When titanite (calcium titanium silicate) (space group C2/c, #15) is calculated with BEEF-vdW, the computed E_g^dir is 3.04 eV.

When Bi2Mo2O9 (space group P21/c) is calculated with RPBE (remark: of the electrons alone, at long wavelengths), the refraction index is 2.17 and the optical anisotropy Δn is 0.0283.

We ran optB88-vdW on geikielite (magnesium titanate) and found that its volume per atom is 10.4 Å^3/atom. In experiments on it, the volume is 10.26 Å³/atom (diffraction).

We ran G0W0 from r2SCAN on Cs2MgGe3Se8 (space group P212121) (on the r2SCAN+rVV10 structure) and found that its computed E_gap is 3.07 eV. When Cs2MgGe3Se8 (P212121) is measured, the band gap is 2.04 eV (orthorhombic).

When cubic perovskite cesium tin chloride is calculated with r2SCAN, corrected for spin-orbit coupling, the formation energy from the elements is -1.63 eV per atom.

We ran DFT-PBE on cubic potassium tantalate and found that its G (polycrystalline average) is 123 GPa, its aggregate Young's modulus is 302 GPa, its isotropic Poisson's ratio is 0.232, its stiffness matrix element C11 is 415 GPa, its stiffness matrix element C12 is 75.1 GPa and its stiffness matrix element C13 is 75.1 GPa. Experiment gives it a shear modulus of 124 GPa, a Young's modulus of 316 GPa, a Poisson's ratio of 0.27, a C11 of 393.6 GPa and a C12 of 103 GPa (cubic, single crystal, 298 K).

We ran BLYP on pyrochlore yttrium dititanate (space group Fd-3m, #227) and found that its computed E_g^dir is 2.77 eV.

When CdCl2-type nickel chloride is calculated with DFT-HSE06, the ε_∞ is 3.10.